First-principles data

## B3 AlP, +3% biaxial strain in the (001) plane, other dimensions held
PET-OMAD-S (machine-learned potential) results
energy relative to the unstrained cell: 19.95 meV/atom
mean in-plane stress, positive in tension: 4.918 GPa

## intermetallic MoRu₅ (#187)
DFT-r2SCAN results
volume: 14 Å³ per atom

## ScB₃N₄ (#215)
DFT-PBEsol results
calculated band gap: 2.8 eV

## fluorite-type SrCl₂, +2% biaxial strain in the (001) plane
GW (G₀W₀@LDA) results
calculated smallest direct gap: 7.822 eV
measured: unstrained SrCl2 (Fm-3m): band gap = 7.5 eV

## 2H-SnS₂ (#164), -0.5% biaxial strain in the (0001) plane
PBE+D3(BJ) results
mean electron mass: 0.38 electron masses

## moissanite-6H (SiC), +0.8% biaxial strain in the (11-20) plane
DFT-PBEsol results
lattice constant a: 3.097 Å
lattice constant c: 15.24 Å
density: 3.174 g/cm³
mean distance to the nearest neighbour: 1.891 Å
shortest distance from Si to its first shell of neighbours: 1.890 Å
longest distance from Si to its first shell of neighbours: 1.907 Å
measured: unstrained SiC (6H, P63mc): density = 3.21 g/cm³ (calculated from cell, X-ray); unstrained SiC (wurtzite, 6-layer polytype, P63mc): a = 3.08 Å (listed c/a implies six-layer (6H) cell)

## Al (Fm-3m), at 3 GPa
DFT-PBE results
density of states within about 0.2 eV of the Fermi level: 0.385 states/eV per atom
mean Fermi velocity: 14.89 10⁵ m/s
Drude plasma energy (mean over directions): 12.44 eV
resistivity times mean free path, ρλ (mean over directions): 5.002 10⁻¹⁶ Ω m²
measured: Al (Fm-3m) at ambient pressure: plasma energy = 14.98 eV, product of resistivity and mean free path = 7.6 10⁻¹⁶ Ω m² (single crystal, by Fuchs' model, residual resistivity against thickness)

## Ba4Se3S (Pm-3m)
DFT-PBEsol results
calculated band gap: 1.9 eV

## intermetallic TiRu₂ (#65)
DFT-PBEsol results
volume: 14 Å³ per atom

## sodium telluride (Na₂Te) (#225)
DFT-r2SCAN results
lowest optical phonon at the zone centre (negative if imaginary): 141.5 cm⁻¹

## rock-salt NaF, -1% uniaxial strain along [111]
r²SCAN+D3(BJ) results
energy relative to the unstrained cell: 0.501 meV/atom
uniaxial stress, positive in tension: -0.755 GPa

## AlBN2 (Pm), +1.8% shear strain between [010] and [100]
HSE06@PBE results
calculated smallest direct gap: 4.465 eV